First-principles data

Calculations on the rubidium manganese bromide Rb2MnBr6 in Fm-3m with r2SCAN+rVV10 yield a calculated minimum direct band gap of 0.64 eV.

With PBEsol+U+V, we obtain for spinel Mn ferrite in Fd-3m (element: Fe) a mean Hubbard parameter U from linear-response calculations of 5.79 eV, an average metal–ligand intersite Hubbard V from linear response of 0.88 eV and a PBEsol+U+V d-orbital weight at the VBM of 17 %.

With DFT-PBE, we obtain for the potassium iron fluoride KFe2F7 in Immm a ρ of 3.07 g/cc, a ΔE vs. competing phases of 1 meV per atom and a cohesive energy of the solid of 4.24 eV per atom.

With DFT (r2SCAN), we obtain for TlBiF4 in P21 a total magnetic moment per atom of 0.00 Bohr magnetons per atom.

With r2SCAN+U, we obtain for Rb2CuNiF6 in P4/mbm a maximum altermagnetic splitting ΔE_max of 0.20 eV, an avg. altermagnetic splitting ΔE_avg of 0.047 eV and an energy by which the lowest altermagnetic ordering is favored over its best non-AM competitor of 3.8 meV per magnetic atom.

Calculations on the iron aluminum oxide FeAl3O6 in Pm with hybrid DFT (HSE06) yield a calculated energy gap of 3.85 eV.

Calculations on BaMgSbF in P4/nmm (start: HSE06) with derived from G0W0@HSE06 yield an E_g(G0W0) − E_g(HSE06) of 0.56 eV.

With hybrid DFT (HSE06), we obtain for YBiO2I2 in P4mm a calculated energy gap of 2.65 eV.

With DFT (r2SCAN), we obtain for Ta3V3IrAu in R3 an E_f of -0.29 eV per atom.

With r2SCAN+rVV10, we obtain for the thallium mercury titanium selenide Tl2HgTiSe4 in Fddd a volume per atom of 29.1 Å³/atom.

With r2SCAN+U, we obtain for the barium iron tungsten oxide Ba3Fe4WO12 in P312 a maximum atomic magnetic moment μ_max of 3.70 μB, a volume magnetization μ_0M of 0.00 T and an E(lowest non-FM order) − E(FM) of -276.4 meV per magnetic atom.

Calculations on Ti2TcBe intermetallic in Fm-3m with DFT (r2SCAN) yield a total magnetic moment per atom of 0.00 Bohr magnetons per atom.

Calculations on the lithium cadmium vanadium fluoride LiCdVF6 in P-31c with r2SCAN+U yield a V_avg for complete Li removal of 4.17 V.

Calculations on the lithium thallium selenide LiTlSe2 in I-42d with DFT-PBE yield a calculated minimum direct band gap of 0.82 eV.

With r2SCAN+U, we obtain for FeIrO4 in P21/c a volume per atom of 10.6 Å³/atom.

Calculations on the cesium barium aluminum fluoride CsBaAlF6 in P3m1 with hybrid DFT (HSE06) yield a calculated minimum direct band gap of 8.65 eV, a ρ of 4.27 g/cc and a ΔE vs. competing phases of 37 meV per atom.

Calculations on the magnesium nickel manganese oxide Mg2NiMn3O8 in Cm with DFT (r2SCAN) yield a maximum atomic magnetic moment μ_max of 3.79 μB, a volume magnetization μ_0M of 0.00 T and an E(lowest non-FM order) − E(FM) of -52 meV per magnetic atom.

Calculations on Mn2OCl2 in I4/mmm with a study of an altermagnet's splitting in HSE06 (with r2SCAN+U+rVV10's k-mesh correction) yield a HSE06 mean altermagnetic band splitting of 0.609 eV.

With hybrid DFT (HSE06), we obtain for BeAl2O4 (beryllium aluminum oxide) in Fd-3m a volume per atom of 8.1 Å³/atom. Experimentally, BeAl2O4 (Pnma) has a volume of 8.12 Å³/atom (298 K, diffraction).

With DFT (r2SCAN), we obtain for YbBrCl in Pnma a clamped-ion permittivity ε_∞ computed with the r2SCAN functional of 4.46.

Calculations on KAlO2 (potassium aluminate) in Pna2_1 with hybrid DFT (HSE06) yield a calculated minimum direct band gap of 5.67 eV.

Calculations on RbAlO2 (rubidium aluminate) in I-42d with DFT-PBE yield a volume per atom of 16.0 Å³/atom. In the lab, RbAlO2 (Fd-3m) shows a volume of 15.47 Å³/atom (diffraction).

Calculations on Ba2PI in R-3m with r2SCAN+rVV10 yield a volume per atom of 39.9 Å³/atom.

With hybrid DFT (HSE06), we obtain for CsNa2BO3 in Pmmn a calculated energy gap of 5.34 eV.